First-principles data

MoNb (Pm-3m, No. 221) by MACE-MPA-0 (machine-learned potential) → relative energy E_rel (reference: Cmmm ordering) -44.32 meV per atom
EuPdSi (P213) by PBE+U → V/N 23.0 Å^3/atom
Sn (Imma, No. 74), -4.5% (001) biaxial strain by LDA → V/N 25.2 Å^3/atom [experiment: unstrained Sn (I41/amd): volume = 27.06 Å³/atom (298 K, diffraction)]
ordered TiW0.5Mo0.5Al6 (I4/mmm, No. 139) by LAK → density of electronic states g(E) within roughly 0.4 eV on either side of the Fermi level 0.241 states/eV per atom
ZrCuBaO4 (I4mm, No. 107), at 8 GPa by PBE+U (remark: doubtful) → density of electronic states g(E) within roughly 0.2 eV on either side of the Fermi level 0.091 states/eV per atom
Zn5S2Se2Te (I-4m2) by PBEsol → lowest Γ-point phonon frequency excluding acoustic modes (imaginary reported as negative) 45.29 1/cm
MnFeCo3Ni3 (R-3m), +1.6% biaxial strain in the (0001) plane, other dimensions held by SevenNet-0 (machine-learned potential) → energy difference ΔE with respect to the unstrained lattice 6.082 meV per atom, ⟨σ_∥⟩ (tension positive) 5.398 GPa
Sn7Pt3 (Im-3m, No. 229) by PET-OMAD-S (machine-learned potential) → enthalpy of formation -0.34 eV atom⁻¹
Ti2SiGe (C2/m) by PET-MAD-S 1.6 (machine-learned potential) (remark: without LO-TO splitting) → top zone-centre optical mode 348 1/cm
Mg3Sr3N4 (P2/m, No. 10) by PBE → K_0 67 GPa
ordered MoS1.25Se0.25Te0.5 (Cm, No. 8), +1.5% (100) biaxial strain by PBE → calculated E_gap 0.39 eV
GaBP2 (R3m, No. 160) by LDA → lowest Γ-point phonon frequency excluding acoustic modes (imaginary reported as negative) 120.9 1/cm
ordered Cd0.25Mg0.25Zn0.5Te (Pmm2, No. 25), uniaxial strain ∥ [010]: +4.5% by PBE → longest Cd bond length in the first coordination shell 2.871 Å, mean transverse strain ε_trans -1.323 %
AlB5N6 (Amm2) by r2SCAN → calculated E_gap 3.59 eV
CuLiBr2, free-standing 2D crystal, +1% in-plane uniaxial strain perpendicular to the shortest lattice vector, other dimensions fixed by PBE → energy difference ΔE with respect to the unstrained lattice 0.171 meV per atom, uniaxial stress (tension positive) 0.155 N/m
Ga2InP3 (P3m1, No. 156) by PBEsol → m_e* 0.09 m_e
ordered TaW1.5Mo0.5N3 (P3m1, No. 156) by PBE → V/N 12.3 Å^3/atom
ordered InP0.5Sb0.5 (P3m1, No. 156), lattice fixed to that of In2AsSb by WC (remark: doubtful) → density of electronic states g(E) within roughly 0.2 eV on either side of the Fermi level 0.063 states/eV per atom
HfSSe (P3m1, No. 156), -1% (0001) biaxial strain by GW (G0W0 from PBE) → calculated E_gap 1.10 eV
α-SnSe (Pnma, No. 62) by HSE06@PBE (remark: doubtful) → calculated E_gap 1.11 eV [experiment: band gap = 0.9 eV (orthorhombic)]
TaSSe (R3m, No. 160) by PBE+D3(BJ) → unit cell dimension a 3.383 Å, c 18.38 Å, crystal density 7.981 g/cc, average distance from each atom to its closest neighbor 2.509 Å
2H-ZnS, uniaxial strain ∥ [11-20]: -1% by HSE06@PBE → calculated E_gap 3.43 eV [experiment: unstrained ZnS (2H, P63mc): band gap = 3.91 eV (2 K, gap at Gamma)]
ordered SnS1.5Se0.5 (Cm, No. 8), Cm ordered phase, 33% dissimilar pairs by LDA → V/N 22.6 Å^3/atom
CuLa4LiO8 (Cmmm, No. 65), uniaxial ε_[100] = +2.4%, ε_⊥ = 0 by LDA → energy difference ΔE with respect to the unstrained lattice 4.929 meV per atom, uniaxial stress (+ tensile, − compressive) 5.511 GPa
La2MnSnO6 (C2/m), -2% uniaxial strain along [100] by PBEsol → longest Sn bond length in the first coordination shell 2.080 Å, mean transverse strain ε_trans 0.607 %
InHgPt (P3m1, No. 156), -2.4% (0001) biaxial strain by rSCAN → density of electronic states g(E) within roughly 0.2 eV on either side of the Fermi level 0.377 states/eV per atom
ordered In0.75Ga0.25P (R3m, No. 160), -2.4% biaxial strain parallel to (0001), zero out-of-plane strain by PBEsol → m_e* 0.08 m_e
ordered GaSe0.5S0.5 (P3m1, No. 156) by r2SCAN+D3(BJ) (remark: doubtful) → m_e* 0.59 m_e
MgKSb (P4/nmm, No. 129) by PW91 → calculated lowest direct band-gap energy E_dir 1.292 eV
PbCrO4 (Cmmm, No. 65), +0.5% (001) biaxial strain by PBEsol → unit cell dimension a 6.709 Å, b 6.755 Å, c 3.123 Å, crystal density 7.585 g/cc, average distance from each atom to its closest neighbor 1.951 Å, shortest Pb–neighbor distance in the first coordination shell 2.137 Å [experiment: unstrained PbCrO4 (crocoite, P21/c): density = 6.12 g/cm³]
Li2Ti (P6_3/mmc, No. 194) by SevenNet-0 (machine-learned potential) → K_0 69 GPa
TeF4 (P2_12_12_1, No. 19), strained +4.5% in shear between [001] and [010] by GLLB-SC (remark: doubtful) → m_e* 1.46 m_e